DFT results

HSE06+D3 predicts that ordered Cd0.8Zn0.2Se (R3m, no. 160) has a theoretical smallest direct gap of 1.63 eV, a bandgap calculated with spin–orbit coupling (SOC) of 1.49 eV, a mass density of 5.68 g/cm³ and an energy relative to competing phases of 16 meV/atom.
r2SCAN meta-GGA predicts that HfGeS (P4/nmm, no. 129) has a rigidity modulus of 88 GPa and an elastic modulus (E) of 217 GPa.
r2SCAN meta-GGA predicts that B2 ScIr(211) has an electron work function of 3.50 eV.
DFT (PBEsol) predicts that Y4Pd3Ga16(102) (P4/mmm, no. 123) has a surface energy σ of 1.16 J/m^2.
DFT (PBEsol) gives the (11-1) surface of CuGe2As3 (Cc) a surface energy σ of 0.69 J/m^2.
Boltzmann equation in r2SCAN, with As's mass set to 31 gives BeGeAsP (Cc, no. 9) (temperature: 300, mass of: As, mass: 31.0) a κ_l,avg (300 K, BTE, r2SCAN, mass of one element modified) of 51.12 W/(m K), a largest eigenvalue of κ_lat (r2SCAN, phonon BTE, T = 300 K, one element's mass altered) of 52.40 W/(m K), a r2SCAN BTE phonon thermal conductivity κ_ph in the direction of poorest heat conduction at 300 K, with one element assigned a different mass of 49.58 W/(m K), a ratio of maximum to minimum directional lattice thermal conductivity at 300 K from the Boltzmann transport equation with r2SCAN and an altered atomic mass for one element of 1.06, a direction-averaged κ_L at 300 K without isotope scattering (r2SCAN phonon BTE, modified atomic mass for one element) of 61.45 W/(m K) and a r²SCAN BTE mode-averaged phonon linewidth normalized by frequency at 300 K with mass substitution on one element of 0.20 %.
r2SCAN meta-GGA predicts that NdFe4Co(11-20) (P-6m2, no. 187) has a surface energy σ of 1.85 J/m^2.
r2SCAN, harmonic predicts that Y2Ru3Ge5 (Ibam, no. 72) (element: Y) has a lowest optical phonon frequency ω_opt(Γ) in r2SCAN (< 0 if imaginary) of -47 cm⁻¹, a highest zone-centre mode frequency from r²SCAN, neglecting LO–TO splitting of 301 cm⁻¹, a DFT (r2SCAN) frequency of the lowest-lying period-doubling lattice mode (imaginary taken as negative) of 55 cm⁻¹, a max. imag. phonon freq. (r2SCAN, listed as negative, 0 if none) of -47 cm⁻¹ and a maximum phonon frequency (r2SCAN) of 304 cm⁻¹.
r2SCAN meta-GGA gives Lu2BeC2 (I4/mmm) a net magnetic moment μ of 0.00 μ_B/atom.
r2SCAN meta-GGA gives Ba3Ga3N5 (C2/c, no. 15) a Λ at κ_cum/κ_L = 0.5 (r2SCAN phonon BTE, 300 K) of 14.7 nm and a τ_4ph⁻¹/τ_tot⁻¹ for heat-carrying modes (r2SCAN-BTE, T = 300 K) of 7.6 %.
r2SCAN meta-GGA gives PdTiF6 (R-3) a rigidity modulus of 22 GPa and an elastic modulus (E) of 49 GPa.
r2SCAN meta-GGA gives Sr5Cr5O14 (Cm, no. 8) an E_f of -2.72 eV/atom.
r2SCAN+rVV10 gives Ti3ON (R3c, no. 161) a net magnetic moment μ of 0.00 μ_B/atom.
r2SCAN+rVV10 gives chalcopyrite ZnGeSb2(101) (remark: may be polar) a surface energy σ of 0.76 J/m^2.
HSE06 hybrid DFT gives ScGe3Te6 (P-1) a theoretical bandgap of 0.87 eV.
Boltzmann equation in r2SCAN predicts that Ag2SiO3 (P212121, no. 19) has a relative coherence contribution to the lattice thermal conductivity at 300 K (BTE, r2SCAN) of 29.55 %, a ratio of largest to smallest principal lattice thermal conductivity at 300 K from the phonon Boltzmann equation at the r²SCAN level of 1.85, a lattice thermal conductivity along the least conductive direction at 300 K (BTE, r2SCAN) of 1.07 W/(m K), a mean relative phonon linewidth at 300 K (r2SCAN) of 4.4 % and a Tr(κ_L)/3 (r2SCAN, T = 300 K) of 1.48 W/(m K).
HSE06+D3 gives Sc2TeS2 (P-3m1, no. 164) a theoretical bandgap of 1.51 eV.
HSE06 hybrid DFT gives Cu2ZnSnTe2S2 (C2) a theoretical bandgap of 0.92 eV.
r2SCAN+D4 gives PtS2 (R-3m, no. 166) a volume of 20.0 Å³ per atom. In the lab, PtS2 (P-3m1) shows a volume of 18.26 Å³/atom (diffraction).
r2SCAN meta-GGA predicts that MgAlCrS4 (Imma) has a mass density of 2.92 g/cm³, an energy relative to competing phases of 5 meV/atom and a cohesion energy of 4.26 eV/atom.
HSE06 hybrid DFT predicts that Ba2GdCu3O6 (P4/mmm, no. 123) has a highest Γ-point phonon frequency without LO–TO splitting (HSE06) of 636 cm⁻¹, an IR intensity of the strongest mode (HSE06) of 1842 km/mol per formula unit, a HSE06 total integrated infrared absorption intensity per unit volume of 39.01 km/mol per Å³ and a HSE06 intensity of the strongest IR band as a share of the total IR intensity of 26 %.
r2SCAN meta-GGA gives InGaTe3(110) (Cc, no. 9) (remark: may be polar) a surface energy σ of 0.39 J/m^2.
r2SCAN+rVV10 predicts that ZnGeAsP (I212121, no. 24) has a κ_ph,a (300 K, r2SCAN BTE) of 22.84 W/(m K), a phonon thermal conductivity along b at 300 K from r²SCAN Boltzmann transport calculations of 24.43 W/(m K), a c-axis lattice thermal conductivity at 300 K from the Boltzmann transport equation with r2SCAN of 22.35 W/(m K), a Λ at κ_cum/κ_L = 0.5 (r2SCAN phonon BTE, 300 K) of 294.0 nm, an average LTC at 300 K excluding isotope scattering, from r2SCAN Boltzmann transport calculations of 24.22 W/(m K) and a τ_4ph⁻¹/τ_tot⁻¹ for heat-carrying modes (r2SCAN-BTE, T = 300 K) of 7.9 %.
r2SCAN meta-GGA predicts that TiNb2C2(11-1) (C2/c, no. 15) has an electron work function of 3.42 eV.